GFN1-xTB (tight binding) gives B1 lead monoselenide (under biaxial strain of +1% in the (111) plane) an energy relative to the unstrained cell of 1.413 meV/atom and a mean in-plane stress, positive in tension of 0.880 GPa.
DFT-PBE gives cubic sodium metatantalate (Pm-3m) (uniaxially strained by -1.5% along [001]) an energy relative to the unstrained cell of 4.087 meV/atom and a uniaxial stress, positive in tension of -6.882 GPa.
DFT-PBEsol gives F3 N3 Sb4 (C2/m) (at 3 gigapascals) a lattice constant a of 12.19 Å, a lattice constant b of 3.498 Å, a lattice constant c of 9.282 Å, a density of 6.699 g/cm³, a mean distance to the nearest neighbour of 2.176 Å and a shortest distance from N to its first shell of neighbours of 2.086 Å.
PBE+D3(BJ) predicts that ordered InSe0.75S0.25 (P3m1) (P3m1 site ordering, fraction of unlike pairs = 0%) has a hole mass (harmonic mean over directions) of 0.132 m_e and an energy relative to the P3m1 order with 17% unlike pairs of -0.310 meV/atom.
DFT (LDA) gives ordered Si0.5Ge0.5 (P-6m2) a shear modulus (Hill average) of 61.42 GPa, a Young's modulus (Hill average) of 148.7 GPa, an elastic constant C11 of 178.8 GPa, an elastic constant C12 of 46.47 GPa and an elastic constant C13 of 29.27 GPa.
MACE-MPA-0 (machine-learned potential) gives LiCaMg2 (P4/mmm) (+3.6% biaxial strain in the (001) plane) a volume of 26.6 Å³/atom.
DFT (LDA) predicts that wurtzite AlN (P63mc) has a volume of 10.3 Å³/atom. When it is measured, the volume is 10.43 Å³/atom (diffraction).
PET-MAD-S 1.6 (machine-learned potential) predicts that Bi1 Mo1 P3 W1 (Cm) has a bulk modulus of 147 GPa.
DFT (LDA) predicts that Re2 S1 Se7 W2 (P3m1) (at the lattice parameters of W2Sn2SSe7) has a calculated band gap of 0.00 eV.
DFT-PBEsol predicts that InAlO3 (R32) has an electron effective mass of 0.26 m_e.
DFT-PBE predicts that Ba1 Bi1 Pd2 Sb1 (Pmm2) (under biaxial strain of +1.2% in the (001) plane) has a volume of 26.3 Å³/atom.
PBE+rVV10L predicts that NaGaO2 (sodium metagallate) (P4/mmm) has a volume of 10.2 Å³/atom. In the lab, NaGaO2 (Pna21) shows a volume of 13.12 Å³/atom (diffraction).
optB88-vdW predicts that Cd1 P1 Te3 (C2/m) has a calculated smallest direct gap of 0.526 eV.
DFT-PBEsol gives Ca2 Nb1 O6 Ti1 (Pmm2) a calculated band gap of 0.00 eV.
DFT-PBE predicts that Cd3MgS3Se (P3m1) has an electron effective mass of 0.14 m_e.
PBE+U predicts that Eu2Zn3Sn (Pmc21) has a lattice constant a of 4.730 Å, a lattice constant b of 8.138 Å and a lattice constant c of 7.763 Å.